We ran r²SCAN+rVV10 on a neutral B vacancy in calcite-type InBO3 in R-3c (B-rich) and found that its ΔEf is 10.39 eV.
We ran the study of adsorption in HSE06+D4 (starting from r²SCAN's structures) on the (100) surface of BiNiSe in P213 and found that its ΔE_ads of H (HSE06-D4) is 0.06 eV, its ΔE_ads of S (HSE06-D4) is -0.12 eV and its hydrogen adsorption energy minus sulfur adsorption energy using HSE06 with the D4 dispersion correction is 0.18 eV.
We ran r²SCAN+rVV10 on the thallium tin telluride Tl4SnTe3 in I4/mcm and found that its modulus of elasticity in shear is 18 GPa and its Young's modulus E is 46 GPa.
When the Ag-Au-In compound Ag2Au8In in C2/m is calculated with DFT-r2SCAN, the average volume per atom is 17.8 Å^3/atom.
When CdInPS in R3m is calculated with r²SCAN+rVV10, the average volume per atom is 25.3 Å^3/atom.
When the Sc-Au compound ScAu4 in I4/m is calculated with DFT-r2SCAN, the density is 15.63 g/cc, the energy above the lowest-energy combination of other phases is -36 meV/atom, the E_coh per atom is 4.10 eV atom⁻¹ and the N(EF) is 0.29 per eV per atom.
We ran DFT-r2SCAN on stannite copper zinc germanium sulfide in I-42m and found that its density is 4.41 g/cc, its energy above the lowest-energy combination of other phases is -1 meV/atom and its E_coh per atom is 3.67 eV atom⁻¹. In the lab, Cu2ZnGeS4 (I-42m) shows a density of 4.354 g/cm³ (stannite, 300 K, X-ray).
We ran DFT-r2SCAN on the (111) facet of Fe-Ga compound Fe7Ga in P4/mmm and found that its vacuum work function is 4.14 eV.
When Cu2GeTe3 in Cc is calculated with DFT-HSE06, the computed smallest direct gap is 0.28 eV and the computed electronic band gap Eg with SOC included is 0.00 eV.
We ran DFT-r2SCAN on B2 zirconium cobalt in Pm-3m and found that its average volume per atom is 16.5 Å^3/atom. Experiment gives it a volume of 16.29 Å³/atom (diffraction).
We ran r²SCAN+rVV10 on skutterudite rhodium triarsenide and found that its magnetic moment per atom is 0.00 μB per atom.
We ran DFT-r2SCAN on the rubidium cadmium arsenide Rb2Cd5As4 in Cmcm and found that its average volume per atom is 27.3 Å^3/atom. As measured, it has a volume of 26.81 Å³/atom (200 K, diffraction).
When the (0001) facet of La-Cu-Pb compound La5CuPb3 in P6_3/mcm is calculated with DFT-r2SCAN, the vacuum work function is 2.79 eV.
We ran r²SCAN+U, scaled to measurement on ZnBeSe2 in I-42d and found that its Mn²⁺ emission energy (r2SCAN+U) is 2.11 eV.
When Fe3Co4Si in P4/mmm is calculated with DFT-r2SCAN, the average surface energy γ_avg of the Wulff particle is 2.601 J/m2, the Wulff shape flatness is 1.01, the elongation of the equilibrium crystal shape is 1, the equilibrium morphology sphericity is 0.96 and the nanoparticle formation energy (size 5 nm) is -0.074 eV atom⁻¹.
We ran DFT-r2SCAN on the Pt-Ag compound Pt3Ag2 in R-3m and found that its average energy of a set of vacancies is 1.04 eV.
When Mg3MoO6 in R-3 is calculated with r²SCAN+rVV10, the average volume per atom is 10.7 Å^3/atom.
When the hafnium zirconium nitride Hf3Zr5N2 in Ibam is calculated with DFT-r2SCAN, the compression modulus is 129 GPa.
We ran r²SCAN+rVV10 on the indium bismuth selenide In2BiSe in P4/mmm and found that its enthalpy of formation is -0.28 eV atom⁻¹.
When the (100) LuVO3 perovskite surface (on: cation) is calculated with r²SCAN+U (remark: with the H2O and NH3 split), the cation-site adsorption energy of H2O relative to that of NH3 is -0.45 eV.
We ran DFT-r2SCAN on the potassium gallium antimonide KGaSb4 in Pnma and found that its enthalpy of formation is -0.32 eV atom⁻¹.
When Ag2ZnGeTeS3 in Cm is calculated with r²SCAN+rVV10, the average volume per atom is 23.0 Å^3/atom.
We ran DFT-r2SCAN on the (211) surface of MgZn15Be16Te32 in I-4m2 and found that its surface energy γ is 0.53 J/m2.
When the barium magnesium silicide Ba2Mg3Si4 in C2/m is calculated with DFT-r2SCAN, the density is 3.41 g/cc, the energy above the lowest-energy combination of other phases is 66 meV/atom, the E_coh per atom is 3.45 eV atom⁻¹ and the N(EF) is 0.24 per eV per atom.